Compound, Space group, Case, Method, Remark, Calculated lowest direct band-gap energy E_dir [eV], measured
YNaCs2Cl6, Fm-3m, at the lattice parameters of Cs2NaLaCl6, HSE06@PBE, -, 6.646, -
NbHf2IrO8, Cmm2, -, r2SCAN, -, 1.027, -
GePS3, Pc, at the lattice parameters of SnPS3, HSE06, -, 3.031, -
CdGeO3, R-3c, (0001) plane strained biaxially by -1%, r2SCAN, -, 1.874, -
Al2LuYO6, P21/c, -, PBE, -, 2.940, -
Sn2ZrHfPb4O12, Amm2, (100) plane strained biaxially by +1%, r2SCAN, -, 2.920, -
Zr2SbAs3S12, Pm, -, HSE06@PBE, -, 1.936, -
cubic CdTe, -, -, GW (G0W0@PBE), -, 1.445, "band gap = 1.4 eV (298 K, direct)"
CSiO4, P321, -, PBE0, -, 8.758, -
3C-SiC, F-43m, -1% biaxial strain in the (111) plane, GW (G0W0@PBE), -, 5.527, "unstrained SiC (cubic, F-43m): smallest direct gap = 6.0 eV (300 K)"
Pb2FeI6, Fm-3m, -, r2SCAN, -, 0.275, -
3R-GaSe, -, (0001) plane strained biaxially by -2%, PBE0@PBE, "doubtful: the step to a band edge, which was taken from another method's bands, may not hold here", 2.597, unstrained GaSe (R3m): band gap = 2.0 eV
Ca3SnBr8, P3m1, -, vdW-DF-cx, -, 2.519, -
WO3, Cmcm, (010) plane strained biaxially by +1.6%, HSE06@PBE, -, 2.883, "unstrained WO3 (P21/c): smallest direct gap = 3.5 eV (direct optical gap, photoelectrochemical)"
YNaAsBr, R3m, (0001) plane strained biaxially by +2%, LDA, -, 2.109, -
RbCs4I3Br2, P4/mmm, -, PBEsol, -, 3.813, -